{"compound": "α-KHF2", "space_group": "I4/mcm", "method": "hybrid DFT (HSE06)", "calculated Eg [eV]": 9.53}
{"compound": "magnesium ferrite (MgFe₂O₄)", "space_group": "P3̄m1", "method": "r²SCAN+rVV10", "D_calc [g/cm3]": 4.30, "cohesive energy of the solid [eV per atom]": 5.31, "lab value": "MgFe2O4 (spinel, Fd-3m): density = 4.52 g/cm³ (given as specific gravity)"}
{"compound": "KCuThSe3", "space_group": "Cmcm", "method": "DFT-PBE", "formation energy from the elements [eV per atom]": -1.35}
{"compound": "YNbN₂I₂", "space_group": "P2₁/m", "method": "r²SCAN+D4", "volume [Å³/atom]": 25.3}
{"compound": "Zn₂NCl", "space_group": "Pna2₁", "method": "DFT-PBE", "D_calc [g/cm3]": 4.19, "cohesive energy of the solid [eV per atom]": 2.72}
{"compound": "ScReZn", "space_group": "R3m", "method": "DFT (r2SCAN)", "D_calc [g/cm3]": 9.67, "ΔE vs. competing phases [meV atom⁻¹]": 54, "cohesive energy of the solid [eV per atom]": 4.69, "DOS(EF) [per eV per atom]": 0.70}
{"compound": "K2Mn(BO3)2", "space_group": "R-3m", "method": "hybrid DFT (HSE06)", "calculated min. direct gap [eV]": 2.47}
{"compound": "RbSc₂F₇", "space_group": "P4/mmm", "method": "hybrid DFT (HSE06)", "calculated min. direct gap [eV]": 8.71, "D_calc [g/cm3]": 2.92}
{"compound": "zinc sulphate (ZnSO₄)", "space_group": "I4̄", "method": "DFT-PBE", "volume [Å³/atom]": 16.0, "lab value": "ZnSO4 (Pnma): volume = 11.48 Å³/atom (diffraction)"}
{"compound": "ZnBeS₂", "space_group": "I4̄2d", "method": "DFT-PBE", "magnetization M [μ_B/atom]": 0.00}
{"compound": "Tl₃NbS₄", "space_group": "I4̄3m", "method": "hybrid DFT (HSE06)", "calculated min. direct gap [eV]": 3.26, "lab value": "band gap = 2.58 eV"}
{"compound": "LiGdCuI₅", "space_group": "I4̄", "method": "DFT (r2SCAN)", "magnetization M [μ_B/atom]": 0.00}
{"compound": "lead zinc tungstate (Pb₂ZnWO₆)", "space_group": "Cm", "method": "an optimally tuned hybrid (PBE-based, with a spin-orbit correction)", "calculated optimally tuned hybrid-functional separation between the lowest direct gap and the fundamental gap [eV]": 0.03}
{"compound": "TlTaSI₄", "space_group": "C2", "method": "r²SCAN+rVV10", "calculated Eg [eV]": 1.33}
{"compound": "BaPd₄Ag", "space_group": "Cmmm", "method": "DFT (r2SCAN)", "D_calc [g/cm3]": 9.32, "ΔE vs. competing phases [meV atom⁻¹]": -11, "cohesive energy of the solid [eV per atom]": 3.92, "DOS(EF) [per eV per atom]": 0.52}
{"compound": "Li2Ag4O3", "space_group": "C2/m", "method": "DFT (r2SCAN)", "magnetization M [μ_B/atom]": 0.00}
{"compound": "MgIn₂Po₄", "space_group": "R3̄m", "method": "r²SCAN+rVV10", "formation energy from the elements [eV per atom]": -0.39}
{"compound": "NiCuSi", "space_group": "P63/mmc", "method": "DFT (r2SCAN)", "shear modulus G [GPa]": 56.4, "tensile modulus [GPa]": 154}
{"compound": "Al₂Ta₄O₁₃", "space_group": "C2/m", "method": "DFT-PBE", "formation energy from the elements [eV per atom]": -2.88}
{"compound": "LaY₂C₄S", "space_group": "Immm", "method": "DFT (r2SCAN)", "K0 [GPa]": 108}
{"compound": "Mn₂IrPt₂Cu₃", "space_group": "P4/mmm", "method": "DFT (r2SCAN)", "magnetization M [μ_B/atom]": 0.00}
{"compound": "MnFeIr₄", "space_group": "P4/mmm", "method": "DFT-PBE", "magnetization M [μ_B/atom]": 0.00}
{"compound": "SrMn₂O₄", "space_group": "Ama2", "method": "hybrid DFT (HSE06)", "Eg (HSE06) [eV]": 2.86}
{"compound": "Sr₂MnI₄F₂", "space_group": "P4̄m2", "method": "r²SCAN+rVV10", "D_calc [g/cm3]": 4.71, "ΔE vs. competing phases [meV atom⁻¹]": 17, "cohesive energy of the solid [eV per atom]": 4.03}